Calculated properties

Formula & Symmetry & Case & Functional & Remark & Result & lab value \\
\hline
infinite-layer CaCuO$_2$ & - & biaxially strained by +3.6% in the (001) plane & LDA & - & strain normal to the (001) plane -1.241 % & - \\
trigonal CuBiSe$_2$ & P3m1 & - & SevenNet-l3i5 (machine-learned potential) & - & energy of formation -0.14 eV/atom & CuBiSe2 (phase not stated): formation enthalpy = -105.9 kJ/mol (298 K, EMF) \\
monoclinic Ga$_2$Sb$_2$S$_3$Te$_3$ & Cm & - & PBE+D3(BJ) & doubtful: the gap is so narrow that the bands may be crossed or inverted & calculated band gap 0.03 eV & - \\
tetragonal Ba$_2$BiTaO$_6$ & P4/mmm & pressure: 16 GPa & WC & - & density of states within about 0.2 eV of the Fermi level 0.116 states/eV per atom & - \\
rutile-type RuO$_2$ & - & biaxially strained by -2.4% in the (001) plane & MACE-MPA-0 (machine-learned potential) & - & volume 10.7 Å³/atom & unstrained RuO2 (P42/mnm): volume = 10.46 Å³/atom (diffraction) \\
trigonal In$_2$Ga$_4$P$_3$As$_3$ & P3m1 & - & PBE & - & volume 24.2 Å³/atom & - \\
cubic Li$_2$CuAs & Fm$\bar{3}$m & cell parameters taken from Li$_2$NaAs & r²SCAN+D3(BJ) & - & density of states within about 0.2 eV of the Fermi level 0.302 states/eV per atom; mean Fermi velocity 4.951 10⁵ m/s & - \\
2H delafossite AgAlO$_2$ & - & biaxially strained by +3% in the (0001) plane & PBEsol & without LO-TO splitting & top optical phonon 746 cm-1 & unstrained AgAlO2 (3-layer polytype, R-3m): highest zone-centre phonon = 711 cm⁻¹ (powder, Raman) \\
tetragonal KCuVN$_2$ & P$\bar{4}$m2 & +1% uniaxial strain parallel to [110] & SevenNet-0 (machine-learned potential) & - & energy relative to the unstrained cell 0.610 meV/atom; uniaxial stress, positive in tension 1.289 GPa & - \\
alpha-Si3N4 & P31c & +2% biaxial strain in the (0001) plane & GFN1-xTB (tight binding) & - & energy relative to the unstrained cell 9.725 meV/atom; mean in-plane stress, positive in tension 6.825 GPa & - \\
monoclinic CsGaTe$_2$ & C2/c & - & HSE06@PBE & - & calculated band gap 2.18 eV & - \\
wurtzite InAs & P6$_3$mc & - & PET-OMat-S (machine-learned potential) & - & shear modulus (Hill average) 24.91 GPa; Young's modulus (Hill average) 63.61 GPa; elastic constant C11 82.54 GPa; elastic constant C12 35.03 GPa; elastic constant C13 23.41 GPa; elastic constant C33 98.27 GPa & InAs (F-43m): shear modulus = 28 GPa, Young's modulus = 76 GPa (polycrystal) \\
tetragonal LaNiAl$_3$ & I4mm & - & revPBE & - & energy of formation -0.55 eV/atom & - \\
YSc2InN4 & I4/mmm & -4.5% uniaxial strain along [110] & PBE & - & lattice constant a 4.603 Å; lattice constant c 9.439 Å; density 5.816 g/cm³; mean distance to the nearest neighbour 2.301 Å; shortest distance from In to its first shell of neighbours 2.301 Å; longest distance from In to its first shell of neighbours 2.374 Å & - \\
Ti5MoC6 & C2/m & - & r²SCAN & - & energy of formation -0.90 eV/atom & - \\
orthorhombic In$_4$PAsSb$_2$ & Pmm2 & - & PET-OMat-S (machine-learned potential) & - & lowest optical phonon at the zone centre (negative if imaginary) 33.92 cm⁻¹ & - \\
orthorhombic Ce$_2$Al$_2$GeSi & Imm2 & +2% uniaxial strain parallel to [001] & PBE & doubtful & density of states within about 0.2 eV of the Fermi level 2.247 states/eV per atom & - \\
tetragonal Hg$_2$STe & P$\bar{4}$m2 & biaxially strained by -1% in the (001) plane & r²SCAN & - & lattice constant a 4.389 Å; lattice constant c 6.315 Å; density 7.656 g/cm³; mean distance to the nearest neighbour 2.657 Å; shortest distance from S to its first shell of neighbours 2.607 Å; longest distance from S to its first shell of neighbours 2.607 Å & - \\
orthorhombic VW$_3$ & Cmmm & biaxially strained by +2.4% in the (010) plane & AM05 & - & density of states within about 0.2 eV of the Fermi level 0.479 states/eV per atom; mean Fermi velocity 5.953 10⁵ m/s; energy relative to the unstrained cell 23.53 meV/atom; mean in-plane stress, positive in tension 10.18 GPa & - \\
orthorhombic Mn$_3$Fe$_3$Ga$_2$ & Amm2 & biaxially strained by +3% in the (010) plane & PBEsol & - & net moment 1.24 μB/atom & - \\
tetragonal In$_6$Sb$_5$Bi & P$\bar{4}$m2 & - & optB88-vdW & - & energy of formation -0.08 eV/atom & - \\
monoclinic NaFeO$_2$ & C2/m & - & PBEsol & - & volume 10.4 Å³/atom & NaFeO2 (Pna21): volume = 13.60 Å³/atom (diffraction) \\
trigonal Mg$_2$CdZn$_3$Te$_6$ & P3m1 & - & PET-MAD-S 1.6 (machine-learned potential) & - & bulk modulus 40 GPa & - \\
berndtite (SnS$_2$) & P$\bar{3}$m1 & biaxially strained by +1.6% in the (0001) plane, cell otherwise fixed & LDA & - & hole mass (harmonic mean over directions) 0.402 m_e; energy relative to the unstrained cell 5.555 meV/atom; mean in-plane stress, positive in tension 2.514 GPa & - \\
rhombohedral ScInN$_2$ & R$\bar{3}$m & - & SevenNet-l3i5 (machine-learned potential) & without LO-TO splitting & top optical phonon 610 cm-1 & - \\
rock salt GeSe & - & - & PBEsol & - & volume 21.5 Å³/atom & GeSe (Pnma): volume = 22.91 Å³/atom (diffraction) \\
ScN & Fm-3m & on the lattice of TiN & SevenNet-l3i5 (machine-learned potential) & - & longitudinal speed of sound in a polycrystal 11.79 km/s; transverse speed of sound in a polycrystal 6.487 km/s; elastic Debye temperature 1013 K & unstrained ScN (Fm-3m): Debye temperature = 721 K \\
orthorhombic NbOTe & Pmn2$_1$ & - & PBEsol & - & density 7.429 g/cm³; mean distance to the nearest neighbour 2.288 Å; lattice constant a 3.533 Å; lattice constant b 5.361 Å; lattice constant c 5.582 Å; mean distance from the Nb site to its 3 nearest neighbours 2.042 Å & - \\
orthorhombic SnGe$_2$HfO$_8$ & Cmm2 & - & PBEsol & - & density 7.281 g/cm³; mean distance to the nearest neighbour 1.930 Å; lattice constant a 6.499 Å; lattice constant b 6.538 Å; lattice constant c 6.124 Å; mean distance from the Hf site to its 6 nearest neighbours 2.056 Å & - \\
tetragonal Pb$_3$SnSe$_4$ & P4/mmm & - & PET-OMAD-S (machine-learned potential) & - & energy of formation -0.51 eV/atom & - \\
rhombohedral KO$_3$Br & R3m & [0001], [11$\bar{2}$0] shear strain component = +3% & PBEsol & - & mean electron mass 0.71 m_e & - \\
K2LaAlTe4 & C2/m & - & PBEsol & - & energy of formation -0.98 eV/atom & - \\